{"formula": "CaAgAs", "sg": "P63/mmc", "xc": "DFT-PBEsol", "bulk modulus [GPa]": 61}
{"formula": "ScTaO4", "sg": "I-4m2", "xc": "DFT (LDA)", "energy of formation [eV per atom]": -3.6}
{"formula": "NbSeS", "case": "ultrathin sheet", "xc": "DFT-PBE", "density of states within about 0.2 eV of the Fermi level [states/eV per atom]": 0.939}
{"formula": "h-WO3", "sg": "P6/mmm", "xc": "DFT-PBE", "calculated band gap [eV]": 0.7, "experimental value": "WO3 (hexagonal, P6/mmm): band gap = 2.74 eV (nanostructure, UV-vis diffuse reflectance)"}